compound  space group  case  theory  remark  volume [Å³/atom]  experiment
TaZrMo2P4  Pmm2  -  LDA  -  15  -
monoclinic ordered Sr0.2Ca0.8O  C2/m  -  r2SCAN  -  14  -
rhombohedral barium gold nitride (Ba2AuN)  R-3m  -  WC  -  27  -
cubic Nb-Pt-Au compound Nb6PtAu  Pm-3  -  r2SCAN  -  17  -
L12 Fe3Ge  -  +1.6% isotropic strain within the (001) plane  r2SCAN  -  12  unstrained Fe3Ge (P63/mmc): volume = 12.21 Å³/atom (diffraction)
Sn2GeSi9  P3m1  +1.2% uniaxial strain along [0001]  PBEsol  -  22  -
monoclinic LaYSc2Au4Si4  C2/m  -  PBEsol  -  19  -
tetragonal Ti-W-Al compound Ti2WAl  P4/mmm  -  rMS-RPBEl  -  16  -
orthorhombic Sc-Hf-Al-Rh compound Sc3Hf2AlRh6  Immm  -  PBEsol  -  16  -
WMoPt4  P4/mmm  -  PBEsol  -  15  -
cubic Y-Zn-In compound Y2ZnIn  Fm-3m  +1.5% isotropic strain within the (110) plane  LDA  -  23  -
Pb3CdSeTe3  Amm2  -  BLYP  doubtful: it relaxed to a cell whose proportions differ from the given one's by over 8%  40  -
trigonal W2TiSiC4  P3m1  -1% isotropic strain within the (0001) plane  HSE06  -  12  -
tetragonal GeS2  P41212  -  LDA  -  22  GeS2 (I-42d): volume = 22.88 Å³/atom (diffraction)
V6Pd2CuAu  Amm2  -1% uniaxial strain along [001]  HSE06  -  14  -
rhombohedral YbOCl  R-3m  under 6 GPa pressure  HSE06+D3(BJ)  -  16  -
trigonal InGa3P3Sb  P3m1  -  optPBE-vdW  -  25  -
rhombohedral MgZn4SeTe4  R3m  -  r2SCANh  -  28  -
rhombohedral lanthanum silver oxide (LaAgO3)  R-3c  -  HSE06  -  13  -
tetragonal In-Bi compound InBi  P4/nmm  -  CHGNet 0.3.0 (machine-learned potential)  doubtful: it relaxed to a cell whose proportions differ from the given one's by over 8%  31  volume = 29.88 Å³/atom (diffraction)
orthorhombic La-Rh-Pt-Ga compound La2RhPtGa6  Amm2  -  HSE06  -  20  -
SrTe  P63/mmc  -2.4% uniaxial strain along [11-20]  r2SCAN  -  38  -
rhombohedral lead hafnium oxide (PbHfO3)  R3m  under 5 GPa pressure  PBEsol  -  14  PbHfO3 (Pbam) at ambient pressure: volume = 14.12 Å³/atom (diffraction)
Ca4S3Se  P4/mmm  -  TM  -  24  -